AgMgAuSn [F-43m] by PET-MAD-S 1.6 (machine-learned potential) → formation enthalpy -0.16 eV/atom
Ta2Nb4C3 [C2/m], C2/m order with 39% unlike pairs by DFT (r2SCAN) (remark: doubtful: it includes the strain energy of another functional's geometry) → formation enthalpy -0.64 eV/atom
GaAl2P3 [P-3m1] by vdW-DF2 → formation enthalpy -0.20 eV/atom
Cu2GaAlTe4 [I-4] by PET-OMat-S (machine-learned potential) → lowest zone-centre optic mode frequency (negative when imaginary) 52.56 cm-1
K2ClBr [R-3m], -3% biaxial strain in the (0001) plane by BLYP → energy relative to the unstrained structure 5.514 meV/atom, mean biaxial stress (tension positive) -0.749 GPa
SnGe9 [Imm2], -3% biaxial strain in the (100) plane by DFT (r2SCAN) → energy relative to the unstrained structure 23.09 meV/atom, mean biaxial stress (tension positive) -5.136 GPa
Al5P4As [R3m], on the lattice of Ga5P4As by DFT-PBE → mean distance to the closest neighbouring atom 2.392 Å, average distance from the Al site to its 4 nearest neighbors 2.404 Å
R8 Ge [R-3] by GFN1-xTB (tight binding) → cell volume per atom 22.4 Å3/atom [expt.: Ge (Fd-3m): volume = 22.64 Å³/atom (298 K, diffraction)]